1. TiSiC2 [P63mc], +3% uniaxial strain along [0001], other dimensions held: PET-OMat-S (machine-learned potential) strain energy 11.30 meV per atom, uniaxial normal stress (compression negative) 9.768 GPa
2. Ga2PAs [Pmn21], -2% biaxial strain in the (001) plane: GFN1-xTB (tight binding) mean atomic volume 22.7 Å³/atom
3. beta-GaN, under biaxial strain of +1.2% in the (110) plane: PET-OMat-S (machine-learned potential) mean atomic volume 12.0 Å³/atom; vs experiment: unstrained GaN (P63mc): volume 11.52 Å³/atom (diffraction)
4. rock-salt AlN: PET-MAD-S 1.6 (machine-learned potential) bulk modulus B 230 GPa; vs experiment: bulk modulus 221 GPa (rock-salt, high-pressure phase, zero-pressure value, energy-dispersive XRD)
5. alpha-Ta2C [P-3m1], +1% biaxial strain in the (0001) plane: SevenNet-0 (machine-learned potential) (remark: without LO-TO splitting) ω_max(Γ) 555 cm^-1
6. Ga3Al2BN6 [P3m1]: PET-MAD-S 1.6 (machine-learned potential) mean atomic volume 10.2 Å³/atom
7. AlGa2Sb3 [No. 156], P3m1 ordering, 17% unlike pairs: PBE (remark: doubtful: the gap is so narrow that the bands may be crossed or inverted) calculated minimum direct band gap 0.059 eV
8. stannite ZnCu2GeS4: LDA mean atomic volume 17.7 Å³/atom
9. InGaNAs [P3m1]: LDA mean atomic volume 18.1 Å³/atom
10. zinc-blende CdS [No. 216]: PET-OMAD-S (machine-learned potential) bulk modulus B 60 GPa; vs experiment: CdS (hexagonal, P63mc): bulk modulus 59 GPa (293 K, polycrystal average from single-crystal data)
11. In2AsSb [No. 115]: PBEsol bulk modulus B 48 GPa
12. SnSSe [No. 164], under biaxial strain of +1.5% in the (0001) plane, other dimensions fixed: LDA calculated minimum direct band gap 0.703 eV
13. SnAgCa2 [No. 38], under biaxial strain of +2.4% in the (100) plane, other dimensions fixed: revPBE strain energy 7.671 meV per atom, avg. in-plane stress (+ = tension) 1.701 GPa
14. CrSr3O4F [No. 140]: r2SCAN calculated gap between occupied and unoccupied bands at the sampled k-points (may overestimate the band gap, reported as 0 below 0.1 eV) 1.20 eV
15. AgNaCl2 [No. 156]: PBEsol electron effective mass m* 0.38 m₀
16. MoW3S8 [No. 187]: LDA calculated Eg 0.76 eV; vs experiment: Mo0.25W0.75S2 (alloy, P63/mmc): band gap 2.27 eV (1 layer, 300 K, scanning tunnelling spectroscopy)